{"compound": "ZnBeO₂", "space_group": "I-42d", "system": "wavelength: 193, thickness: 1200, diameter: 40, bias: 3, gap: HSE06, bands: semilocal", "method": "AMSET (on r²SCAN's bands)", "electron mobility (μe) in the PD [cm²/(V s)]": 172.7, "mobility μp of holes in the photodiode material [cm²/(V s)]": 11.7}
{"compound": "MgTiSb2O8", "space_group": "Cmmm", "method": "r2SCAN", "crystal density [g/cm^3]": 5.53, "energy above the convex hull of competing phases [meV/atom]": 23, "E_coh per atom [eV/atom]": 5.13}
{"compound": "Ta2VIr3Ge3", "space_group": "Imm2", "method": "r²SCAN with the gap of HSE06, with independent particles", "film k at 365 nm": 2.33, "refractive index n of the film at 365 nm": 4.00}
{"compound": "PtS₂ (platinum disulfide)", "space_group": "Fd-3m", "method": "HSE06", "calculated band-gap energy [eV]": 2.11, "experiment": "PtS2 (P-3m1): band gap = 0.7 eV (powder, quoted from Hulliger)"}
{"compound": "Sr₄Sb₂Se", "space_group": "I-42d", "system": "temperature: 300, bands: hse06, carriers: electrons, doping: 19", "method": "perturbation theory (r²SCAN)", "high-frequency dielectric constant used as input to AMSET": 7.5}
{"compound": "Mg₃₁ZnO₃₂", "space_group": "Pm-3m", "method": "r2SCAN", "formation energy per atom [eV/atom]": -2.93}
{"compound": "Mg2SbN3", "space_group": "Imm2", "system": "(010) surface", "method": "r2SCAN", "surface energy per unit area [J m-2]": 1.61}
{"compound": "LaMg₁₁Zn", "space_group": "C2/m", "method": "r2SCAN", "crystal density [g/cm^3]": 2.60, "energy above the convex hull of competing phases [meV/atom]": 2, "E_coh per atom [eV/atom]": 1.96, "total density of states (TDOS) at EF [per eV per atom]": 0.36}
{"compound": "Co₂Mn₁₀S₇", "space_group": "P-4m2", "method": "r2SCAN", "formation energy per atom [eV/atom]": -0.76}
{"compound": "ordered Hg₀.₅Cd₀.₅P₂", "space_group": "Pc", "system": "carriers: holes, per-atom: 0.1", "method": "r2SCAN", "r2SCAN superconducting transition temperature at a doping of 0.1 holes per atom [K]": 15.5, "r2SCAN-based critical temperature for superconductivity in anisotropic theory under p-type doping of 0.1 holes per atom [K]": 16.5, "λ (r2SCAN, 0.1 holes/atom)": 1.38, "logarithmic average phonon frequency ω_log at 0.1 holes per atom in r2SCAN [meV]": 11.4}
{"compound": "TiTaN₂", "space_group": "P6₃/mmc", "system": "(10-12) facet", "method": "PBEsol", "surface energy per unit area [J m-2]": 2.14}
{"compound": "HgTi₂O₅", "space_group": "P-1", "method": "r²SCANh", "volume [Å³/atom]": 13.7}
{"compound": "Sr₈Mn₇O₂₂", "space_group": "Cmce", "method": "r²SCAN+U", "volume [Å³/atom]": 12.6}
{"compound": "ordered Hf₀.₅Ti₀.₅O₂", "space_group": "I4₁/amd", "method": "r²SCAN+U", "formation energy per atom [eV/atom]": -3.48, "experiment": "HfTiO4 (orthorhombic alpha-PbO2 type, disordered, Pbcn): formation enthalpy = -2034 kJ/mol (powder, 298 K, oxide-melt solution calorimetry with tabulated oxide enthalpies)"}
{"compound": "LiScGe", "space_group": "P-62m", "method": "r2SCAN", "volume [Å³/atom]": 17.4}
{"compound": "MoO₃ (molybdenum trioxide)", "space_group": "P31m", "method": "r²SCAN+rVV10", "net spin moment [μB per atom]": 0.00}
{"compound": "Zn₁₃Sb₁₀", "space_group": "C2", "system": "temperature: 600, bands: hse06, doping: 19", "method": "r²SCAN's bands fitted to HSE06's (with spin-orbit coupling)", "bandgap of the input band structure (HSE06 with spin-orbit coupling, negative if the bands overlap) [eV]": 0.56}
{"compound": "Be₂GeN₂", "space_group": "Cmc2₁", "system": "(010) facet", "method": "r2SCAN", "surface energy per unit area [J m-2]": 1.56}
{"compound": "K3C4S", "space_group": "R-3m", "method": "r²SCAN+rVV10, for the best-conducting or the mean polarisation", "lowest plasmon energy for the most conductive or the average polarisation [eV]": 1.74}
{"compound": "NbSe₂ (niobium diselenide)", "space_group": "P6₃/mmc", "method": "r2SCAN", "middle principal plasma frequency normalised by the highest": 1, "solar absorptance of a flat surface [%]": 65, "plasmonic FOM (−Re ε/Im ε) at 1064 nm": 0.00, "R(1064 nm) [%]": 21, "reflectance contrast between polarisations at 1064 nm [points]": 2}
{"compound": "ordered NaIn₀.₅Al₀.₅Sn₂", "space_group": "C2", "method": "r2SCAN", "net spin moment [μB per atom]": 0.00}
{"compound": "Cd₃Te₂S", "space_group": "P31m", "system": "(21-30) facet", "method": "r2SCAN", "surface energy per unit area [J m-2]": 0.26}
{"compound": "LaHfTaO₆", "space_group": "Pna2₁", "system": "temperature: 300", "method": "Boltzmann equation in r²SCAN", "directionally averaged lattice contribution to the thermal conductivity at room temperature (DFT, r2SCAN) [W/m-K]": 6.49, "lowest directional κL at room temperature (r2SCAN, phonon BTE) [W/m-K]": 5.40, "max-to-min anisotropy ratio of the phonon thermal conductivity at room temperature from r²SCAN BTE calculations": 1.50, "mean relative phonon linewidth at room temperature (r2SCAN) [%]": 1.7, "proportion of κL due to wave-like phonon tunnelling at room temperature (Boltzmann equation, r2SCAN) [%]": 8.00}
{"compound": "HfTi₂Nb₄Mo", "space_group": "C2/m", "system": "(110) facet", "method": "r2SCAN", "surface energy per unit area [J m-2]": 2.33}
{"compound": "MgSiBP₃", "space_group": "Cc", "system": "(310) facet", "method": "r2SCAN", "surface energy per unit area [J m-2]": 0.92}
{"compound": "Gd₂RhIrB₄", "space_group": "P2₁/m", "method": "r²SCAN+rVV10", "volume [Å³/atom]": 12.6}
{"compound": "BePt₃S₄", "space_group": "P4₂/mmc", "method": "G0W0 with spin-orbit coupling", "calculated band-gap energy [eV]": 1.80}
{"compound": "Ta₂Ir₂InSb", "space_group": "P-4m2", "method": "HSE06", "calculated band-gap energy [eV]": 1.13}
{"compound": "BaPb", "space_group": "Cmcm", "method": "anisotropic Eliashberg theory in r²SCAN", "r2SCAN superconducting critical temperature from the anisotropic Eliashberg equations [K]": 0.0}
{"compound": "FeCoB", "space_group": "Fmmm", "system": "(011) surface", "method": "r2SCAN", "electron work function [eV]": 4.40}
{"compound": "Sc₄C₃", "space_group": "I-43d", "system": "temperature: 300", "method": "Boltzmann equation in PET-MAD, on a structure that the potential relaxed and DFT didn't", "coherence fraction κC/κL at room temperature (MLIP, BTE) [%]": 7.36, "fractional four-phonon scattering rate Γ4/Γ_tot of heat-carrying phonons at room temperature from the Boltzmann transport equation (BTE) using an ML interatomic potential [%]": 8.3, "phonon mean free path at which the normalized cumulative κL reaches 0.5 (BTE with an MLFF, T = 300 K) [nm]": 22.3, "κph(300 K) along a from Boltzmann transport with a machine-learned force field [W/m-K]": 11.31, "MLIP-based phonon thermal conductivity in the b direction at room temperature from Boltzmann transport theory [W/m-K]": 11.31, "c-axis κ_lat at room temperature from Boltzmann transport with a machine-learned force field [W/m-K]": 11.31}
{"compound": "LaTe (lanthanum monotelluride)", "space_group": "P-6m2", "method": "PBEsol", "volume [Å³/atom]": 32.9, "experiment": "LaTe (Fm-3m): volume = 33.22 Å³/atom (diffraction)"}